{"compound": "Mg4HgTe5", "space_group": "R-3m, No. 166", "system": "pressure: 2 GPa", "method": "hybrid DFT (HSE06)", "calculated band gap [eV]": 0.00}
{"compound": "ErZrCo2", "space_group": "Fm-3m, No. 225", "method": "PBEsol+DMFT", "remark": "4f levels left out", "calculated band gap [eV]": 0.00}
{"compound": "VMnPt4Al2", "space_group": "P4mm", "method": "hybrid DFT (HSE06)", "calculated band gap [eV]": 0.00}
{"compound": "Al7P2As3Sb2", "space_group": "Cm, No. 8", "method": "vdW-DF2", "calculated band gap [eV]": 0.95}
{"compound": "SrBi2O6", "space_group": "P-31m, No. 162", "method": "DFT (PBEsol)", "remark": "doubtful: two programs disagree under PBEsol", "calculated band gap [eV]": 1.26, "experimental value": "optical gap 2.0 eV (diffuse reflectance)"}
{"compound": "SbF3", "space_group": "Ama2, No. 40", "method": "HSE06+D3(BJ)", "calculated band gap [eV]": 5.70, "experimental value": "optical gap 4.3 eV (UV-vis-NIR absorption edge)"}
{"compound": "Ag2Li2TiS4", "space_group": "I-42m, No. 121", "method": "hybrid DFT (HSE06)", "calculated band gap [eV]": 2.95}
{"compound": "BiTe", "space_group": "Fm-3m, No. 225", "method": "PBEsol+SOC", "calculated band gap [eV]": 0.00}